compound	symmetry	method	electrical resistivity at 300 K [μΩ cm]	experimental value
ScZrN₂ (scandium zirconium nitride)	P4/mmm, #123	PBEsol	9.6	-
CaPt₄Si₂ (calcium platinum silicide)	P4₂/mnm, #136	PBEsol	27.5	-
Zr3NiC	Cmcm	r²SCAN	45.7	-
MgTi4N5	I4/m	PBEsol	20.7	-
Tb₂PdSb₄ (terbium palladium antimonide)	P-4m2, #115	r²SCAN	35.0	-
intermetallic Mg₂Au	P4/mmm, #123	r²SCAN	7.8	-
CoPdAs₄ (cobalt palladium arsenide)	P2/m, #10	r²SCAN	37.8	-
ZrAs (zirconium arsenide)	Fm-3m, #225	PBEsol	34.6	ZrAs (P63/mmc): resistivity 393 μΩ cm (powder, 300 K, four-lead)
Zr₂N (zirconium nitride)	P4₂/mnm, #136	PBEsol	22.4	-
intermetallic Ti₃Nb₂Mo	P2₁/m, #11	PBEsol	65.7	-
Mg2Cd5In5	C2/m	r²SCAN	12.4	-
ZrTa5C6	C2/m	r²SCAN	22.0	-